Task: estimate the r2SCAN+rVV10 result for (CS2)(S12) in R-3m.
Answer: density 2.01 g/cm³, energy above competing phases 65 meV/atom and cohesive energy 3.32 eV/atom

Task: estimate the r²SCAN result for a (100) slab of tetragonal LuTi₂Ni₄Pd₅ intermetallic in P4/mmm (nonmagnetic calculation).
Answer: surface energy 2.10 J/m2

Task: estimate the r²SCAN result for a (123̄2) slab of rhombohedral Ti₇WRu₆ intermetallic in R3̄.
Answer: work function 3.84 eV

Task: estimate the r²SCAN result for trigonal Li₂Sn₂Te₃ (lithium tin telluride) in P3̄m1.
Answer: energy of formation -0.59 eV/atom

Task: estimate the r²SCAN result for a (110) slab of orthorhombic Mn₂FeGa₂Al intermetallic in Pmm2.
Answer: adsorption energy of H by r2SCAN -0.41 eV

Q: What does r²SCAN give for orthorhombic Cs₂MgHg₂Te₄ (cesium magnesium mercury telluride) in Ibam?
A: The net moment is 0.00 μB/atom.

Q: What does r²SCAN give for tetragonal TiNi₆Si (titanium nickel silicide) in P4/mmm?
A: The density is 8.16 g/cm³, the cohesive energy is 5.10 eV/atom and the states at Fermi level is 0.312 per eV per atom.

Task: estimate the r2SCAN+rVV10 result for orthorhombic TcCd₇As₁₆ (technetium cadmium arsenide) in I222.
Answer: bulk modulus 48 GPa

Task: estimate the r²SCAN result for a (100) slab of cubic Rh₂Th₂O₇ (rhodium thorium oxide) in Fd3̄m.
Answer: ionization energy 3.23 eV

Q: What does GGA-PBEsol give for orthorhombic Hf₆N₂Po in C222₁?
A: The bulk modulus is 143 GPa.

Q: What does r2SCAN+rVV10 give for a (001) slab of tetragonal Lu₄Pd₃ intermetallic in I4/mmm?
A: The work function is 3.61 eV.

Q: What does the study of adsorption in HSE06 (starting from r2SCAN's structures) give for the (001) surface of ε1-Cu3Ge in Pmmn?
A: The adsorption energy of S by HSE06 is -0.55 eV.

Task: estimate the r²SCAN result for Mn3FeAl4 in P4/mmm.
Answer: bulk modulus 105 GPa

Q: What does HSE give for orthorhombic CsCuThSe₃ (cesium copper thorium selenide) in Cmcm?
A: The calculated least direct gap is 2.67 eV, the calculated band gap with spin-orbit coupling is 2.58 eV, the density is 5.89 g/cm³ and the energy above competing phases is -96 meV/atom.

Q: What does r²SCAN give for a (010) slab of orthorhombic Ba₃InO (barium indium oxide) in Imma (remark: on the BaO side of (010), next to Ba and In)?
A: The barrier to splitting gaseous N2 in r2SCAN is 0.14 eV, the barrier to splitting adsorbed N2 in r2SCAN is 1.24 eV, the transition-state energy for splitting N2 in r2SCAN is 0.14 eV and the energy of N2's fragments side by side in r2SCAN is -1.48 eV.

Task: estimate the HSE result for CaV3O6 in C2/m.
Answer: calculated band gap 1.68 eV

Q: What does r²SCAN give for cubic Sc₃NiZn₂N (scandium nickel zinc nitride) in Fd3̄m?
A: The energy of formation is -0.89 eV/atom.

Task: estimate the LDA against the same mixture relaxed again result for cubic Hf₂Co intermetallic in Fd3̄m (compare: mixture).
Answer: energy in LDA above the mixture of its competing phases -28 meV per atom

Q: What does r²SCAN give for orthorhombic Os₃ReTaZrSc₂ in Pmm2?
A: The density is 14.00 g/cm³, the energy above competing phases is 97 meV/atom, the cohesive energy is 7.16 eV/atom and the states at Fermi level is 0.69 per eV per atom.

Task: estimate the HSE result for trigonal AlBeMgAgTe₄ in P3m1.
Answer: calculated band gap 0.69 eV

Task: estimate the r²SCAN result for a (001) slab of orthorhombic YAg₂Ga intermetallic in Pmma.
Answer: surface energy 0.62 J/m2

Task: estimate the HSE result for tetragonal CuK₂AsS₄ in I4̄.
Answer: net moment 0.00 μB/atom

Q: What does r²SCAN give for cubic LaCu₃Al₄O₁₂ (lanthanum copper aluminum oxide) in Im3̄?
A: The energy of formation is -2.37 eV/atom.

Task: estimate the r²SCAN result for NaIn2AlF6 in Fm-3m.
Answer: net moment 0.00 μB/atom

Q: What does r²SCAN give for orthorhombic La₂Ni₂Al intermetallic in Immm?
A: The calculated band gap is 0.00 eV.

Q: What does HSE give for monoclinic NbGaSi₂₂O₄₈ in C2?
A: The calculated band gap is 4.91 eV.

Task: estimate the revTPSS result for B2 GaNi in Pm3̄m.
Answer: energy of formation -0.45 eV/atom
Experimentally, it has a formation enthalpy of -89.7 kJ/mol (give or take 0.02, by high-temperature direct synthesis calorimetry).

Task: estimate the r²SCAN result for tetragonal Ba₄Sc₂Hf₂O₁₁ (barium scandium hafnium oxide) in I4/mmm.
Answer: bulk modulus 139 GPa

Task: estimate the r²SCAN result for ZrSi2O6 in C2/c.
Answer: density 3.50 g/cm³, energy above competing phases 58 meV/atom and cohesive energy 6.77 eV/atom

Task: estimate the r²SCAN result for a neutral missing nitrogen atom (v_N) in tetragonal Be₇C₂N₂ in P4̄m2 (at the N-rich extreme).
Answer: defect formation energy 5.53 eV

Q: What does derived from HSE06, and from the study of self-trapping (r2SCAN+rVV10, with the carrier's self-interaction removed) give for triclinic NbTa₅Cs₆BrF₃₅ in P1?
A: The calculated band gap less the depth of the self-trapped hole's level is 1.72 eV.

Q: What does r²SCAN give for the tetragonal ZnCuAgGeS₄(123) surface in I4̄ (remark: may be polar)?
A: The surface energy is 0.58 J/m2.